Calculated properties

## ordered Cd2NBr0.5I0.5 [R-3m]
PBEsol results
bulk modulus: 75 GPa

## antiferroelectric CKN, +6.75% shear strain between [001] and [100]
PBEsol results
static permittivity: 5
observed: unstrained CKN (Fm-3m): static permittivity 6.15 (298 K, at 2 MHz)

## N2SrZr [R-3m]
HSE06 results
calculated band gap: 1.2 eV

## MgLaPd2Ga [I-4m2]
MS2 results
energy of formation: -0.7 eV per atom

## CoNb2 [I4/mcm], -1.5% biaxial strain in the (110) plane
PET-OMAD-S (machine-learned potential) results
lowest optical phonon at the zone centre (negative if imaginary): 116.7 cm⁻¹

## AuCa2P [R3m]
PBEsol on HSE06 bands + spin-orbit coupling results
electron mobility at 300 K (mean over directions): 148.6 cm²/(V s)
electron mobility at 300 K (in the basal plane): 152.1 cm²/(V s)
electron mobility at 300 K (along c): 141.5 cm²/(V s)
hole mobility at 300 K (mean over directions): 17.18 cm²/(V s)
hole mobility at 300 K (in the basal plane): 3.493 cm²/(V s)
hole mobility at 300 K (along c): 44.54 cm²/(V s)

## ordered ZrS1.5Se0.5 [Pm]
r²SCAN+rVV10 results
calculated band gap: 0.5 eV

## body-centered cubic F6S
HSE06+D3 results
remark: doubtful: two programs disagree under rVV10
lattice constant a: 5.775 Å
observed: a = 5.89 Å (190 K, neutron powder diffraction)

## hexagonal close-packed Ni
r2SCAN results
remark: without LO-TO splitting
top optical phonon: 290 cm⁻¹

## Er2SbO2 [I4/mmm], on the lattice of La2SbO2
LDA+U results
density of states within about 0.2 eV of the Fermi level: 1.981 states/eV per atom
spin polarisation near the Fermi level: -83.87 %
largest spin moment on one atom: 2.619 μB

## CdHgS2 [Pmc21]
PET-OMat-S (machine-learned potential) results
energy of formation: -0.4 eV per atom

## Zr3Pd5AuAl3 [Imm2]
r2SCAN results
remark: doubtful: the cell and its end members may not have kept one structure
energy of mixing from ZrAu2Al and ZrPd2Al in the Fm-3m structure: -1.023 meV/atom

## CdF6Rb2 [Fm-3m]
MS-PBEl results
energy of formation: -1.8 eV per atom

## AsBGaN [P-6m2], at 1 GPa
r²SCAN+D3(BJ) results
remark: without LO-TO splitting
top optical phonon: 946 cm⁻¹

## Ag3Cl6Sc [R-3]
PBEsol results
remark: doubtful
hole mass (harmonic mean over directions): 0.998 m_e

## ordered Fe2Sb0.5As0.5 [Imma]
WC results
density of states within about 0.4 eV of the Fermi level: 0.970 states/eV per atom
spin polarisation near the Fermi level: -23.08 %
largest spin moment on one atom: 2.457 μB

## Mn5Si [Cmmm], at 2 GPa
OFR2 results
density of states within about 0.2 eV of the Fermi level: 1.096 states/eV per atom
spin polarisation near the Fermi level: 40.57 %
largest spin moment on one atom: 2.244 μB

## rock-salt GaN, -3% biaxial strain in the (111) plane
GFN1-xTB (tight binding) results
lowest optical phonon at the zone centre (negative if imaginary): 139.3 cm⁻¹

## Ca3YLu2Ni6 [Cmmm]
PBEsol results
bulk modulus: 68 GPa

## ordered ZnSe0.8Te0.2 [I-4m2], +1% biaxial strain in the (100) plane
Stillinger-Weber (force field) results
volume: 24 Å³ per atom

## Na2CN2 [C2/m]
LDA results
calculated band gap: 2.8 eV

## C4HfMo3 [Cmmm]
r²SCAN-L results
calculated band gap: 0.0 eV

## Ge2Pt [Pnnm], +2% biaxial strain in the (001) plane
r2SCAN results
remark: doubtful
energy relative to the unstrained cell: 11.05 meV/atom

## CoGeTi [P-62m], -2.4% uniaxial strain along [11-20]
PET-OMat-S (machine-learned potential) results
volume: 14 Å³ per atom

## ordered CdTe0.5Se0.5 [P-4m2]
PBEsol results
highest zone-centre vibration of the computed cell: 173.3 cm⁻¹
energy of mixing from CdTe and CdSe in the F-43m structure: 13.54 meV/atom

## Ni3AgAu2In6 [R-3], +4.5% biaxial strain in the (0001) plane, other dimensions held
r2SCAN results
lowest optical phonon at the zone centre (negative if imaginary): 55.80 cm⁻¹

## Ca2CdSeO6 [R-3]
r2SCAN results
remark: without LO-TO splitting
top optical phonon: 712 cm⁻¹

## GaS [R3m], +1.5% biaxial strain in the (0001) plane
r²SCAN0 results
calculated smallest direct gap: 3.299 eV
observed: unstrained GaS (P63/mmc): smallest direct gap 3.05 eV

## C4TaTi4V3 [R3m]
PET-OMAD-S (machine-learned potential) results
lowest optical phonon at the zone centre (negative if imaginary): 156.7 cm⁻¹

## Al2BInSb4 [I-4]
BLYP results
remark: doubtful: it includes the strain energy of another functional's geometry
energy of formation: 0.0 eV per atom

## ordered Mg0.5Cd0.5CN2 [R-3m], 2 + 2 superlattice
PET-OMat-S (machine-learned potential) results
energy of formation: -0.3 eV per atom

## Cs2F5Mo [P4/mmm]
r2SCAN results
remark: not the ground state
energy of formation: -2.9 eV per atom